Calculated properties

## RbB2PO6 (Pna21), no spin
r2SCAN results
cell volume per atom: 13 Å^3/atom

## Ti4VSiB2 (I4/mcm)
r2SCAN results
cell volume per atom: 13 Å^3/atom

## Ga4SiSe4 (I-4)
HSE06 results
cell volume per atom: 25 Å^3/atom

## Mn3Al (I4/mmm)
r2SCAN results
cell volume per atom: 13 Å^3/atom

## Lu4In2O9 (P-3c1)
HSE06 results
cell volume per atom: 13 Å^3/atom

## Ba2Se3 (I41md)
r²SCAN+rVV10 results
cell volume per atom: 32 Å^3/atom

## dibismuth tritelluride (C2/m)
optB86b-vdW results
cell volume per atom: 34 Å^3/atom
measured: Bi2Te3 (R-3m): volume 33.95 Å³/atom (diffraction)

## Na2As (P-62m)
r2SCAN results
cell volume per atom: 22 Å^3/atom

## CaRe4BeB3 (P2)
r2SCAN results
cell volume per atom: 13 Å^3/atom

## CdAu2SnS4 (P2/c)
r2SCAN results
cell volume per atom: 24 Å^3/atom

## Cs5NiO4 (Pbca)
r²SCAN+U results
cell volume per atom: 28 Å^3/atom

## Li2Ti5N6 (R-3m)
PBEsol results
cell volume per atom: 9 Å^3/atom

## CoSnTa2O8 (Cmcm)
r²SCAN+U results
cell volume per atom: 12 Å^3/atom

## BaMgNi2O6 (R-3)
r2SCAN results
cell volume per atom: 13 Å^3/atom

## Tc7H (R-3)
r2SCAN results
cell volume per atom: 13 Å^3/atom

## AuAsI (P-1)
r²SCAN+rVV10 results
cell volume per atom: 30 Å^3/atom